Computed values

## ordered Ga0.5Al0.5As0.75Sb0.25 (Fmm2)
GFN1-xTB (tight binding) results
atomic volume: 23.9 Å³/atom

## Li1 P1 Se4 Zn1 (I-4)
MACE-MPA-0 (machine-learned potential) results
atomic volume: 26.1 Å³/atom

## Ca1 Ir1 N1 (P42/mmc)
SCAN+rVV10 results
atomic volume: 15.7 Å³/atom

## ordered In0.5Al0.5GaS3 (Cm)
rMS-RPBEl results
atomic volume: 20.9 Å³/atom

## Mo1 Ni1 Ti2 (Cmmm)
SG4 results
atomic volume: 14.3 Å³/atom

## Au1 Ca1 Ru1 Si2 (I-4m2)
DFT (PBEsol) results
atomic volume: 17.0 Å³/atom

## Bi1 Cs1 F6 K1 (P3m1)
HSE06 hybrid DFT results
atomic volume: 19.7 Å³/atom

## Ba4ZnAl (P4/mmm)
r2SCAN meta-GGA results
atomic volume: 45.0 Å³/atom

## ordered In0.25Ga0.75P0.25Sb0.75 (P3m1)
HSE06 hybrid DFT results
atomic volume: 28.2 Å³/atom

## ordered AlP0.5As0.25Sb0.25 (R3m)
r²SCAN+D4 results
atomic volume: 22.9 Å³/atom

## Rb2SrSe2O8 (R-3m)
r2SCAN meta-GGA results
atomic volume: 16.2 Å³/atom

## TaMn4Rh (F-43m)
DFT (PBEsol) results
atomic volume: 12.0 Å³/atom

## ZrNbAl4 (F-43m), -0.5% biaxial strain in the (001) plane
PET-OMat-S (machine-learned potential) results
atomic volume: 16.7 Å³/atom

## Pt5 W1 (P-62m), under 3 GPa pressure
r²SCAN+SOC results
atomic volume: 15.1 Å³/atom

## B1 Ga1 P2 (P3m1), -1.5% biaxial strain parallel to (0001)
PET-OMAD-S+D3(BJ) (machine-learned potential) results
atomic volume: 14.7 Å³/atom

## Al3 As4 Bi1 In2 (R3m)
PET-OMAD-S (machine-learned potential) results
atomic volume: 26.7 Å³/atom

## γ-TaNO, -2.4% biaxial strain parallel to (100)
DFT (PBEsol) results
atomic volume: 13.1 Å³/atom
lab value: unstrained TaNO (C2/m): volume = 13.51 Å³/atom (diffraction)

## InAl3P3As (Pmm2), +1.5% biaxial strain in the (001) plane
SevenNet-l3i5 (machine-learned potential) results
atomic volume: 23.2 Å³/atom

## ordered In0.8Ga0.2Sb (Imm2), -1.2% biaxial strain parallel to (001)
r2SCAN meta-GGA results
atomic volume: 33.5 Å³/atom

## B1 Ba1 Ir2 P1 (I4mm)
HISS results
atomic volume: 18.4 Å³/atom

## In3 La1 Sc2 Te6 (Cm)
PET-OMat-S (machine-learned potential) results
atomic volume: 33.7 Å³/atom

## C4 Cr1 Hf1 Si2 (P3m1)
MACE-MPA-0 (machine-learned potential) results
atomic volume: 12.1 Å³/atom

## Nb2 Ta3 V1 (R-3m)
HSE06 hybrid DFT results
atomic volume: 17.8 Å³/atom

## O2 Sr1 Zn1 (R-3m)
rigid-ion Morse (force field) results
remark: doubtful: it relaxed to a cell whose proportions differ from the given one's by over 8%
atomic volume: 19.6 Å³/atom
lab value: O2 Sr1 Zn1 (Pnma): volume = 13.90 Å³/atom (diffraction)

## Ga3 Hg3 I3 Se1 Te2 (P31m)
r²SCAN+D3(BJ) results
atomic volume: 32.1 Å³/atom

## A15 Ti3Hg
HSE06 hybrid DFT results
atomic volume: 17.2 Å³/atom
lab value: volume = 17.44 Å³/atom (diffraction)

## alpha-quartz SiO2
r2SCAN meta-GGA results
atomic volume: 12.6 Å³/atom
lab value: volume = 12.56 Å³/atom (diffraction)

## BaF2 (P-62m)
DFT-LDA results
atomic volume: 16.7 Å³/atom
lab value: BaF2 (Fm-3m): volume = 19.86 Å³/atom (diffraction)

## Br1 Cl3 Cs2 I2 Sn1 (Fmm2), +2% biaxial strain parallel to (100)
r2SCAN meta-GGA results
atomic volume: 38.3 Å³/atom

## Li1 Sb3 Si2 (Imm2)
HSE06 hybrid DFT results
atomic volume: 27.6 Å³/atom

## P1 Si1 (R-3m), under 4.5 GPa pressure
SevenNet-l3i5+D3(BJ) (machine-learned potential) results
atomic volume: 18.7 Å³/atom
lab value: P1 Si1 (Cmc21) at ambient pressure: volume = 20.64 Å³/atom (293 K, diffraction)

## Ge2 Hf2 Ni1 Pt1 (P-4m2)
optB88-vdW results
atomic volume: 18.2 Å³/atom